crystal & symmetry & system & functional & remark & average volume per atom [Å³ per atom] & experiment \\
\hline
YNbO4 & P2/c & -1.2% uniaxial strain along [100] & r2SCAN & - & 12 & unstrained YNbO4 (C2/c): volume 12.22 Å³/atom (diffraction) \\
CoNiGe2Si2 & R-3m & - & r2SCAN & - & 14 & - \\
calcite CCaO$_{3}$ & - & at 2.5 GPa & LDA & - & 11 & CCaO3 (R-3c) at ambient pressure: volume 12.26 Å³/atom (diffraction) \\
Cu$_{2}$Ga$_{3}$Sc & P6/mmm & - & PBEsol & - & 15 & - \\
Mg$_{2}$MoPt$_{3}$ & P4/mmm & - & mBEEF & - & 15 & - \\
CrMoPt$_{8}$ & P4/m & - & PBEsol & - & 15 & - \\
AgHfZn & P$\bar{6}$m2 & - & LDA & - & 16 & - \\
AlRu$_{4}$Ti$_{3}$ & R$\bar{3}$m & - & r2SCAN & - & 14 & - \\
Sn2MnO4 & P42/mbc & - & HSE06 & not the ground state & 15 & - \\
ordered Mg$_{0.6}$Hg$_{0.4}$O & I4/mmm & - & PET-OMAD-S (machine-learned potential) & - & 12 & - \\
Al$_{2}$O$_{3}$ & R3m & - & PET-MAD-S 1.6 (machine-learned potential) & - & 9 & Al2O3 (R-3c): volume 8.47 Å³/atom (300 K, diffraction) \\
Au$_{2}$GaY$_{2}$ & Cmmm & - & HSE06 & - & 22 & - \\
AgCNO & P2$_{1}$/m & +2% biaxial strain in the (001) plane & LDA & - & 14 & unstrained AgCNO (P21/m): volume 14.89 Å³/atom (diffraction) \\
CdPb$_{4}$Te$_{5}$ & I4/m & - & BLYP & - & 37 & - \\
NaS & Cmce & - & PBEsol & - & 22 & NaS (R-3m): volume 26.23 Å³/atom (diffraction) \\
KO$_{2}$Rh & R3m & - & revTPSS & - & 13 & - \\
Li$_{2}$NaP & Fm$\bar{3}$m & - & MS2 & - & 15 & - \\
rock-salt InP & Fm-3m & -2.25% uniaxial strain along [111] & optB86b-vdW & - & 21 & unstrained InP (F-43m): volume 25.03 Å³/atom (diffraction) \\
BiCu$_{2}$In & Pmmn & - & PET-OMat-S (machine-learned potential) & - & 20 & - \\
HfZrNi4B4 & Cmmm & - & PET-MAD-S 1.6 (machine-learned potential) & - & 10 & - \\
YLaInSn & F-43m & - & BEEF-vdW & - & 29 & - \\
As$_{4}$CaCd$_{5}$ & P$\bar{3}$m1 & - & PBEsol & - & 23 & - \\
HgNa$_{2}$Se$_{4}$Sn & I$\bar{4}$ & - & rev-vdW-DF2 & - & 32 & - \\
CsF$_{6}$GaSn & P1 & -1.2% uniaxial strain along [001] & CAM-B3LYP & - & 19 & - \\